Calculated properties

delta1-MoN, (11-20) surface, t_film = 7.2 Å / PBE+rVV10L / vacuum work function: 4.4 eV; vs measured: MoN (phase not stated): work function 5.33 eV (capacitor top electrode material)
zinc-blende SiGe (space group F-43m) / DFT-LDA / a: 5.513 angstrom / crystallographic density Dx: 3.993 g cm⁻³ / mean nearest-neighbour (NN) spacing: 2.387 angstrom / average distance d_avg from Si to the 4 nearest atoms: 2.387 angstrom
spinel In2CdO4 (space group No. 227) / MACE-MPA-0+D3(BJ) (machine-learned potential) / cell volume per atom: 14 Å3/atom; vs measured: volume 13.75 Å³/atom (diffraction)
tetragonal NaTaO3 (space group P4/mbm) / HSE06@PBE / calculated bandgap energy: 4.1 eV; vs measured: NaTaO3 (perovskite, Pnma): band gap 4.0 eV (powder, diffuse reflectance)
ordered Hf0.5Zr0.5S1.5Se0.5 (space group No. 156), arsenic-on-selenium substitution (As_Se) (next to 3 Hf), 1/6 substitution / PBE+D3(BJ) / substitution energy E_sub: 2.3 eV
SnGeSiN4 (space group P21/m) / HSE03 / calculated direct gap Eg,dir: 3.021 eV
LuRbS2 (space group No. 166), neutral interstitial sulfur (S_i), 28-atom supercell / DFT (r2SCAN) / maximum host-atom displacement: 1.027 angstrom
Al2Ga4Se3S3, sheet / RPBE (remark: doubtful) / electron affinity: 3.6 eV
Sn2Pb3Se2Te3 (space group No. 44) / DFT (PBEsol) / cell volume per atom: 31 Å3/atom
Al2InAs3 (space group No. 44), selenium-on-arsenic substitution (Se_As) (next to 3 Al and 1 In), Se doping level: 6.67% / DFT (PBE) / mean distance between the dopant and its 4 nearest neighbours: 2.638 angstrom
ordered Ga0.5Al0.5 (space group No. 166), silicon-on-aluminum substitution (Si_Al), 1/16 substitution / DFT-LDA (remark: doubtful: it includes the strain energy of another functional's geometry) / substitution energy E_sub: 0.6 eV
Sn2TiSi3O12 (space group No. 3) / DFT (PBEsol) / conduction-band effective mass: 0.84 m_e
ordered BiSbTe0.5S2.5 (space group No. 8) / PBE+D3(BJ) / crystallographic density Dx: 6.064 g cm⁻³ / mean nearest-neighbour (NN) spacing: 2.757 angstrom / a: 18.85 angstrom / b-axis lattice constant: 4.010 angstrom / c lattice constant: 6.932 angstrom / conventional unit cell angle β: 97.25 deg
Hg2CdTe3 (space group C2), neutral Hg-on-Cd antisite, under -1.2% of biaxial strain in the (001) plane (on the ordered crystal's own axes), 24-atom cell / DFT (PBE) / average outward relaxation of the first-neighbor shell around the defect: 0.007 angstrom / maximum host-atom displacement: 0.065 angstrom
Mo3Nb2 (space group No. 12), (001) surface, t_film = 13.7 Å / optB88-vdW / electronic density of states near the Fermi level (within about 0.2 eV): 0.815 states/eV per atom
TaWCo6 (space group P-6m2), Ni substituting for Co (site 2 of 2), under +0.75% of biaxial strain in the (0001) plane, 16.7% Ni / PBE+SOC / electronic density of states near the Fermi level (within about 0.4 eV): 0.844 states/eV per atom
ZrTiSi2 (space group Pmn21) / DFT-LDA / electronic density of states near the Fermi level (within about 0.2 eV): 0.296 states/eV per atom
ordered TiSi0.5Ge0.5 (space group No. 187) / PET-OMat-S (machine-learned potential) / stiffness matrix element C44: 100.4 GPa
Si4C3Ge (space group No. 38), neutral interstitial germanium (Ge_i), 48-atom host supercell, chemical potentials taken from the elemental phases / DFT (PBEsol) / defect formation energy: 4.2 eV
Cu2ScY (space group No. 123) / DFT (PBE) / electronic density of states near the Fermi level (within about 0.4 eV): 0.789 states/eV per atom / isotropic shear modulus μ (Hill approximation): 35.34 GPa / modulus of elasticity (Hill average): 92.02 GPa / energy relative to the composition-weighted average of YCu and ScCu in their Pm-3m forms: 29.87 meV per atom
WMoSTe3 (space group C2/m), sheet, 1 layer / rVV10 (remark: doubtful) / VBM depth below vacuum: 4.8 eV
PtMg2Si, slab model of the (10-10) surface, approximately 7 Å thick, indexed in the ordered unit cell, with Cd on the outermost Mg sites / DFT (PBEsol) / calculated bandgap energy: 0.0 eV
SnMg3Ge2Si2N8 (space group No. 1) / DFT (PBE) (remark: doubtful) / hole effective mass (harmonic mean over directions): 1.070 m_e
HgSiCSe, neutral selenium-on-silicon antisite defect (Se_Si) in a sheet, supercell of 36 atoms at an in-plane biaxial strain of +1.5%, chemical potentials of the pure elements / revPBE+D3(BJ) (remark: doubtful: it includes the strain energy of another functional's geometry) / defect formation energy: -1.2 eV
SnC (space group No. 186), boron-on-carbon substitution (B_C) (site 2 of 3), 1/24 substitution / DFT (PBE) (remark: doubtful) / M_tot per cell: 0.351 Bohr magnetons / largest on-site spin moment: 0.128 Bohr magnetons
Al2NP (space group No. 156), (11-20) surface, t_film = 6.9 Å / HSE06+D3(BJ) / calculated direct gap Eg,dir: 2.403 eV
ordered Mg0.5Zn0.5Cl2 (space group No. 12) / PBE+D3(BJ) / calculated direct gap Eg,dir: 4.539 eV
hexagonal Laves phase Os2Y / LAK / electronic density of states near the Fermi level (within about 0.4 eV): 0.843 states/eV per atom
NiBaS2 (space group No. 129), (100) surface, t_film = 8.7 Å / DFT (r2SCAN) / electronic density of states near the Fermi level (within about 0.2 eV): 0.656 states/eV per atom
TaHfSe4 (space group No. 12) / DFT-LDA / electronic density of states near the Fermi level (within about 0.2 eV): 0.328 states/eV per atom
AlPS4 (space group No. 82), germanium-on-phosphorus substitution (Ge_P), Ge doping level: 12.5% / r²SCAN0 / calculated largest gap near EF: 3.335 eV / M_tot per cell: 1 Bohr magnetons / largest on-site spin moment: 0.117 Bohr magnetons
InZrCN (space group P4/mmm), (110) surface, 4.6 Å film / DFT (PBE) (remark: doubtful) / electronic density of states near the Fermi level (within about 0.2 eV): 0.086 states/eV per atom